Simulation summary

formula  space group  system  theory  remark  result  experiment
tetragonal ZnYCdCa  P4mm, No. 99  using the CaMgYZn cell parameters  HSE06  -  density of states within about 0.2 eV of the Fermi level 0.610 states/eV per atom; mean Fermi velocity 4.683 10⁵ m/s  -
trigonal Fe7Pt2  P-31m, No. 162  -  r2SCAN  -  density of states within about 0.2 eV of the Fermi level 0.505 states/eV per atom; spin polarisation near the Fermi level -43.50 %; largest spin moment on one atom 3.051 μB  -
tetragonal Ge2N2O  I4/mmm, No. 139  -  r2SCAN  -  density of states within about 0.2 eV of the Fermi level 0.080 states/eV per atom  -
hexagonal Mo3Ta4  P6/mmm, No. 191  -  AM05  -  density of states within about 0.2 eV of the Fermi level 0.905 states/eV per atom  -
monoclinic AlGaCd2  C2/m, No. 12  -  r²SCAN+SOC  -  density of states within about 0.2 eV of the Fermi level 0.322 states/eV per atom; mean Fermi velocity 13.26 10⁵ m/s  -
tetragonal ZnPt4Ge2  P4/mmm, No. 123  -  HSE06  -  density of states within about 0.2 eV of the Fermi level 0.258 states/eV per atom  -
orthorhombic MoTiGe  Pmmn, No. 59  -  PBEsol  -  density of states within about 0.2 eV of the Fermi level 0.624 states/eV per atom; shear modulus (Hill average) 78.70 GPa; Young's modulus (Hill average) 206.3 GPa; Drude plasma energy (mean over directions) 3.075 eV; resistivity times mean free path, ρλ (mean over directions) 16.76 10⁻¹⁶ Ω m²; Poisson's ratio (Hill average) 0.311  -
tetragonal ZnPd2Au  P4/mmm, No. 123  -  PBEsol  doubtful: two programs disagree under PBEsol  density of states within about 0.2 eV of the Fermi level 0.536 states/eV per atom; resistivity times mean free path, ρλ (mean over directions) 10.39 10⁻¹⁶ Ω m²; resistivity times mean free path, ρλ (in the basal plane) 12.49 10⁻¹⁶ Ω m²; transverse speed of sound in a polycrystal 1.737 km/s; elastic Debye temperature 237.7 K  -
tetragonal InAuBaGe2  I-4m2, No. 119  using the BaAuAgGe2 cell parameters  LDA  -  density of states within about 0.2 eV of the Fermi level 0.238 states/eV per atom  -
trigonal Al2Hf3ZrC2  P3m1, No. 156  using the ZrNb3Al2C2 cell parameters  r²SCAN+rVV10  -  density of states within about 0.2 eV of the Fermi level 0.327 states/eV per atom  -
tetragonal Ir2Zr2La  I4/mmm, No. 139  using the LaTa2Ir2 cell parameters  PBEsol  -  density of states within about 0.2 eV of the Fermi level 0.654 states/eV per atom; Drude plasma energy (mean over directions) 3.883 eV; Drude plasma energy (in the basal plane) 4.143 eV; Drude plasma energy (along c) 3.304 eV; resistivity times mean free path, ρλ (mean over directions) 15.15 10⁻¹⁶ Ω m²; resistivity times mean free path, ρλ (in the basal plane) 13.83 10⁻¹⁶ Ω m²  -
hexagonal AlAu3  P63/mmc, No. 194  -  PBEsol  -  density of states within about 0.2 eV of the Fermi level 0.315 states/eV per atom  -
Rh2In3  P-3m1  -  HSE03  -  density of states within about 0.2 eV of the Fermi level 0.548 states/eV per atom  -
AuIn2  Fm-3m  -  PBEsol+D3  -  density of states within about 0.2 eV of the Fermi level 0.329 states/eV per atom; mean Fermi velocity 11.94 10⁵ m/s  -
tetragonal yttrium dicarbide  -  -  rSCAN  -  density of states within about 0.2 eV of the Fermi level 0.245 states/eV per atom; mean Fermi velocity 9.565 10⁵ m/s  -
Zr4GaN2S  P-6m2  -  r2SCAN  -  density of states within about 0.2 eV of the Fermi level 0.371 states/eV per atom  -
trigonal MoSeTe  P-3m1, No. 164  using the ZrSeTe cell parameters  r²SCAN+rVV10  -  density of states within about 0.2 eV of the Fermi level 0.563 states/eV per atom; spin polarisation near the Fermi level 93.34 %; largest spin moment on one atom 1.983 μB  -
cubic triiron silicide  Fm-3m, No. 225  -3.6% [110] uniaxial strain  r²SCAN+SOC  -  density of states within about 0.2 eV of the Fermi level 0.686 states/eV per atom; largest spin moment on one atom 2.618 μB; largest orbital moment on one atom, in size 0.050 μB  unstrained Fe3Si (Fm-3m): ordered moment = 1.2 μB (for Fe)
CdI2-type zirconium ditelluride  -  +4.5% [1-100] uniaxial strain  LDA  -  density of states within about 0.2 eV of the Fermi level 0.307 states/eV per atom; mean Fermi velocity 3.879 10⁵ m/s; energy relative to the unstrained cell 12.58 meV/atom; uniaxial stress, positive in tension 3.135 GPa  -
ScZn5  F-43m  on the lattice of ScCu5  PBEsol+SOC  -  density of states within about 0.2 eV of the Fermi level 0.370 states/eV per atom  -
MoIr2Al  P4/mmm  -  PBEsol  -  density of states within about 0.2 eV of the Fermi level 0.301 states/eV per atom; mean Fermi velocity 6.856 10⁵ m/s; shear modulus (Hill average) 172.8 GPa; Young's modulus (Hill average) 432.5 GPa; elastic constant C11 569.1 GPa; elastic constant C12 121.3 GPa  -
Ir7Al  Fm-3m  -  r²SCAN+rVV10  -  density of states within about 0.2 eV of the Fermi level 0.724 states/eV per atom  -
orthorhombic ruthenium diboride  -  (100) biaxial strain, ε = +0.5%  HSE06  -  density of states within about 0.2 eV of the Fermi level 0.119 states/eV per atom; energy relative to the unstrained cell 0.982 meV/atom; mean in-plane stress, positive in tension 3.478 GPa  -
rhombohedral SnAg5  R32, No. 155  -  MVS  -  density of states within about 0.2 eV of the Fermi level 0.279 states/eV per atom  -
cubic nickel trifluoride  Pm-3m, No. 221  using the TiF3 cell parameters  r2SCAN  doubtful  density of states within about 0.2 eV of the Fermi level 1.208 states/eV per atom; largest spin moment on one atom 1.399 μB  -
Cu7Al  Fm-3m  on the lattice of Rh7Al  PBEsol  -  density of states within about 0.2 eV of the Fermi level 0.282 states/eV per atom  -
tetragonal Ni2Mg2Ca  I4/mmm, No. 139  -  r2SCAN  -  density of states within about 0.2 eV of the Fermi level 0.452 states/eV per atom; Drude plasma energy (mean over directions) 4.592 eV; Drude plasma energy (in the basal plane) 4.155 eV; Drude plasma energy (along c) 5.359 eV; resistivity times mean free path, ρλ (mean over directions) 13.80 10⁻¹⁶ Ω m²; resistivity times mean free path, ρλ (in the basal plane) 17.96 10⁻¹⁶ Ω m²  -
tetragonal CuCo2Nb  P4/mmm, No. 123  -  r2SCAN  -  density of states within about 0.2 eV of the Fermi level 0.202 states/eV per atom; mean Fermi velocity 4.158 10⁵ m/s  -
orthorhombic Al2La2Y  Cmmm, No. 65  -  r²SCAN+SOC  -  density of states within about 0.2 eV of the Fermi level 1.269 states/eV per atom  -
WMo3N4  P-3m1  -  optB88-vdW  -  density of states within about 0.2 eV of the Fermi level 0.388 states/eV per atom  -
tetragonal CuAg2Mo2  I4mm, No. 107  at 12 GPa  r²SCAN+SOC  -  density of states within about 0.2 eV of the Fermi level 0.608 states/eV per atom  -
Mn4Fe2GeSi  P-4m2  at 8 GPa  r2SCAN  doubtful  density of states within about 0.2 eV of the Fermi level 0.355 states/eV per atom; spin polarisation near the Fermi level 98.92 %; largest spin moment on one atom 3.047 μB  -